Calculations on CsCl (F-43m) with HSE yield a calculated minimum direct band gap of 5.845 eV. Measurements on CsCl (Pm-3m) find a band gap of 8.3 eV.

Calculations on CdS (P63/mmc) with GGA-PBE yield a mean atomic volume of 21.0 Å3/atom. Experiment gives CdS (F-43m) a volume of 24.81 Å³/atom (diffraction).

With GGA-PBEsol, we obtain for Ta7W (Im-3m) a ρ of 17.38 g cm⁻³, a mean nearest-neighbour distance of 2.823 Å, an a-axis length of 6.520 Å, a mean W–neighbor distance (8 nearest neighbors) of 2.823 Å and a mean Ta–neighbor distance (8 nearest neighbors) of 2.823 Å.

Calculations on Zr3V (Fm-3m) with r²SCAN yield an average DOS within approximately ±0.4 eV of the Fermi level of 0.998 states/eV per atom, a spin polarization ratio near the Fermi energy of -13.48 % and a maximum site-projected spin moment of 2.301 μ_B.

Calculations on calcite-type scandium borate with GGA-PBEsol yield an effective mass of electrons of 1.42 m_e.

With DFT-LDA, we obtain for Janus SnSSe (P3m1) (+2% equibiaxial strain in (0001)) a mean atomic volume of 23.2 Å3/atom.

With optB88-vdW, we obtain for AgMgPdSn (F-43m) (remark: without LO-TO splitting) an ω_max(Γ) of 214 cm⁻¹.

Calculations on K3OI (Pm-3m) (at 2 GPa) with HSE yield a calculated minimum direct band gap of 2.562 eV.